Computed values

| crystal | space group | case | theory | remark | result | observed |
|---|---|---|---|---|---|---|
| NbSn | Pm-3m | - | r²SCAN+rVV10 | - | density of states within about 0.2 eV of the Fermi level 0.820 states/eV per atom; mean Fermi velocity 4.777 10⁵ m/s | - |
| IrGe | P213 | - | r2SCAN | - | density 15.07 g/cm³; mean distance to the nearest neighbour 2.553 Å; lattice constant a 4.887 Å; mean distance from the Ir site to its 13 nearest neighbours 2.816 Å | - |
| BrCl5Cs2Ge | I4mm | +1.5% [001] uniaxial strain | HSE06 | - | calculated smallest direct gap 3.309 eV; hole mass (harmonic mean over directions) 1.768 m_e; energy relative to the unstrained cell 0.155 meV/atom; uniaxial stress, positive in tension 0.143 GPa | - |
| AlPd2Y3 | P4/mmm | - | SevenNet-0 (machine-learned potential) | - | bulk modulus 77 GPa | - |
| GeNO2Y | Imma | - | r2SCAN | - | volume 10.8 Å³ per atom | - |
| C2Hf5P2Zr | Amm2 | +3% (100) biaxial strain | r2SCAN | - | density of states within about 0.2 eV of the Fermi level 0.374 states/eV per atom; energy relative to the unstrained cell 28.16 meV/atom; mean in-plane stress, positive in tension 8.941 GPa | - |
| GeSc2Te | I-42d | - | vdW-DF2 | doubtful: it includes the strain energy of another functional's geometry | formation energy -0.66 eV per atom | - |
| CaTeO3 (calcium tellurite) | P21/c | - | GW (G0W0 from PBEsol) | - | calculated band gap 4.94 eV | - |
| C7H3F2N | P21/m | under an applied pressure of 1 GPa | rVV10 | - | calculated smallest direct gap 3.198 eV | - |
| InPdSb4 | P4/mmm | - | vdW-DF2 | - | density of states within about 0.2 eV of the Fermi level 0.447 states/eV per atom | - |
| rock-salt hafnium(III) nitride | - | +2.4% [111] uniaxial strain | r2SCAN | - | lattice constant a 4.541 Å; density 13.67 g/cm³; mean distance to the nearest neighbour 2.270 Å; shortest distance from Hf to its first shell of neighbours 2.270 Å; longest distance from Hf to its first shell of neighbours 2.270 Å; mean transverse strain -0.706 % | unstrained HfN (Fm-3m): a = 4.52 Å (experimental value quoted from Structure Reports), density 14.1 g/cm³ |
| NaLaZr2O6 | P4/mmm | - | PBEsol | - | calculated smallest direct gap 3.258 eV | - |
| Ca2RuO4 (dicalcium ruthenate) | Cmce | under an applied pressure of 4 GPa | HSE06 | - | magnetic moment 0.29 μB per atom | - |
| CrS (chromous sulfide) | P63/mmc | - | WC | - | magnetic moment 0.00 μB per atom | - |
| TiMo5 | Cmmm | - | HISS | - | calculated band gap 0.00 eV | - |
| In2Mg3Pt2 | R-3m | - | PBEsol | - | bulk modulus 95 GPa | - |
| CuV2O6 (copper(II) metavanadate) | P-1 | -0.8% (001) biaxial strain | rMS-RPBEl | - | largest spin moment on one atom 0.646 μB | CuV2O6 (P-1): ordered moment 0.72 μB (for Cu, assuming one of two possible magnetic structures, extrapolated to 0 K, by neutron diffraction, on a powder) |
| Sc2Zn | I4/mmm | - | AM05 | - | density of states within about 0.2 eV of the Fermi level 1.398 states/eV per atom; mean Fermi velocity 1.873 10⁵ m/s | - |
| Ca2ClCrO3 | P4/nmm | - | LDA | - | elastic constant C44 47.98 GPa; largest spin moment on one atom 2.265 μB; Poisson's ratio (Hill average) 0.245 | - |
| CsHgLiTe2 | I-4m2 | - | AM05 | - | elastic constant C13 13.31 GPa; elastic constant C33 30.93 GPa; elastic constant C44 11.39 GPa; Poisson's ratio (Hill average) 0.261; longitudinal speed of sound in a polycrystal 2.483 km/s; transverse speed of sound in a polycrystal 1.413 km/s | - |
| CoFe5Ni3Pt | P4mm | +0.8% (001) biaxial strain | PBEsol | - | volume 11.5 Å³ per atom | - |
| CrNi2 | Pnma | - | r2SCAN | - | bulk modulus 256 GPa | - |
| AgCu5Ta2Ti2 | P4mm | - | r2SCAN | - | magnetic moment 0.09 μB per atom | - |
| N3OTaY2 | Immm | under an applied pressure of 10 GPa | HSE06 | - | longest distance from Y to its first shell of neighbours 2.152 Å; change in volume -4.343 % | - |